Calculated properties

Q: What does DFT-r2SCAN give for Zr3Ti3GaBi2 [P-62m]?
A: The volume is 21 Å³/atom.

Task: estimate the HSE06+D3 result for Nb₂Re₂S₇Te [Pm, no. 6] (ε_[010] = +1%, uniaxial).
Answer: volume 19 Å³/atom

Task: estimate the DFT-PBEsol result for hexagonal close-packed Ta.
Answer: volume 18 Å³/atom
Experiment gives Ta (P-421m) a volume of 18.44 Å³/atom (295 K, diffraction).

Task: estimate the HSE12 result for Mg₃Pd₄Ga₂ [P3̄m1, no. 164] (+2.4% isotropic strain within the (0001) plane).
Answer: volume 16 Å³/atom

Q: What does vdW-DF3-opt2 give for AuS [P2₁/c, no. 14]?
A: The volume is 20 Å³/atom.

Task: estimate the r²SCAN+SOC result for MgTa₂O₆ [P4₂/mnm, no. 136] (ε_[110] = -1.5%, uniaxial).
Answer: volume 11 Å³/atom
Measurements on unstrained MgTa2O6 (P42/mnm) find a volume of 11.38 Å³/atom (diffraction).

Q: What does MACE-MPA-0 (machine-learned potential) give for PbSnMgTe3 [Imm2] (+2% biaxial strain in the (100) plane)?
A: The volume is 33 Å³/atom.

Q: What does DFT-PBEsol give for InGaAsSb [P4/mmm, no. 123] (under 1 GPa pressure)?
A: The volume is 23 Å³/atom.